Calculated properties

hcp lutetium (at p = 0.5 GPa) was studied in PET-OMAD-S (machine-learned potential), where its atomic volume equals 26.8 Å³ per atom. Experimentally, Lu (P63/mmc) at ambient pressure has a volume of 29.69 Å³/atom (diffraction).

CdAuSn (P63/mmc) was studied in r²SCAN, where its atomic volume equals 22.1 Å³ per atom.

TiSe2 (I41/amd) was studied in WC, where its atomic volume equals 21.3 Å³ per atom. As measured, TiSe2 (P-3m1) has a volume of 21.60 Å³/atom (diffraction).

Within LDA, TiNi2B (Fm-3m) is found to have an atomic volume of 10.0 Å³ per atom.

Within PET-OMat-S+D3(BJ) (machine-learned potential), CuAu-ordered InGaP2 is found to have an atomic volume of 22.8 Å³ per atom.

Y4PS3 (Pm-3m) was studied in PET-OMAD-S (machine-learned potential), where its atomic volume equals 20.7 Å³ per atom.

Within PET-OMAD-S (machine-learned potential), bcc barium metal is found to have an atomic volume of 58.1 Å³ per atom. Experiment gives it a volume of 63.44 Å³/atom (300 K, diffraction).

Within PET-MAD-S 1.6 (machine-learned potential), GaAl2P2As (P3m1) (under biaxial strain of +3% in the (0001) plane) is found to have an atomic volume of 22.2 Å³ per atom.

Within PBEsol, CsCl-type ScRu is found to have an atomic volume of 15.9 Å³ per atom. Experiment gives it a volume of 16.43 Å³/atom (diffraction).

Within LDA, elemental silver (Ag) is found to have an atomic volume of 16.0 Å³ per atom. Experimentally, it has a volume of 17.05 Å³/atom (293 K, diffraction).

Within PET-OMAD-S (machine-learned potential), CaMg2As2 (P-3m1) is found to have an atomic volume of 22.9 Å³ per atom. Experimentally, it has a volume of 23.26 Å³/atom (diffraction).

rock-salt barium selenide (Fm-3m) was studied in PET-MAD-S 1.6 (machine-learned potential), where its atomic volume equals 36.5 Å³ per atom. In the lab, BaSe (Fm-3m) shows a volume of 35.94 Å³/atom (diffraction).